Calculated properties

Task: estimate the r2SCAN+rVV10 result for Na3Ag3Bi2 (space group R-3m).
Answer: shear modulus μ 14.9 GPa and Young's modulus E 38.2 GPa

Q: What does DFT-HSE06 give for Sr2YNbO6 (space group P21/c)?
A: The calculated direct band gap is 4.92 eV and the calculated fundamental gap including spin–orbit effects is 4.89 eV.
In the lab, Sr2YNbO6 (P21/c) shows a band gap of 3.9 eV (powder, diffuse reflectance).

Task: estimate the DFT-r2SCAN result for a (0001)-oriented Ag6CdF12 surface (space group R-3).
Answer: surface energy γ 0.3 J m⁻²

Task: estimate the DFT-r2SCAN result for Na2MgCl4 (space group Pbam).
Answer: magnetic moment 0.0 μ_B/atom

Task: estimate the r2SCAN+rVV10 result for Ca6ZrSe8 (space group Fm-3m).
Answer: shear modulus μ 32 GPa and Young's modulus E 79 GPa

Q: What does DFT-r2SCAN give for Ti8AlC4 (space group I4/m)?
A: The bulk modulus B is 154 GPa.

Task: estimate the DFT-r2SCAN result for monoclinic ZnWO4.
Answer: D_calc 7.91 g/cm3, formation energy ΔEcp relative to the most competing phases -54 meV atom⁻¹ and E_coh 5.61 eV atom⁻¹
Experiment gives ZnWO4 (P2/c) a density of 7.8 g/cm³ (experimental density).

Task: estimate the DFT-r2SCAN result for LaTi2Pd2 (space group C2/m).
Answer: bulk modulus B 96 GPa

Task: estimate the DFT-HSE06 result for Cs2Ba2O3 (space group R-3m).
Answer: calculated band gap 1.9 eV

Q: What does r2SCAN+rVV10 give for BiThTe (space group P4/nmm)?
A: The shear modulus μ is 31.7 GPa and the Young's modulus E is 83 GPa.

Task: estimate the GW (G0W0 from r2SCAN) result for ZnGaPS (space group R3m) (start: r²SCAN).
Answer: calculated band gap 3.0 eV

Task: estimate the r2SCAN0 result for SrHfO3 (space group R-3c).
Answer: magnetic moment 0.0 μ_B/atom

Q: What does DFT-r2SCAN give for Li2BiSe3 (space group P-1)?
A: The formation energy per atom is -0.8 eV atom⁻¹.

Task: estimate the r2SCAN+rVV10 result for rock-salt PbSe (space group Fm-3m).
Answer: formation energy per atom -0.7 eV atom⁻¹
As measured, it has a formation enthalpy of -98.5 kJ/mol (298.15 K, mean of electrochemical cell and calorimetry values).

Task: estimate the DFT-HSE06 result for FeMoO4 (space group P-1).
Answer: calculated direct band gap 2.00 eV

Task: estimate the DFT-r2SCAN result for MgRh2P (space group Pnma).
Answer: bulk modulus B 165 GPa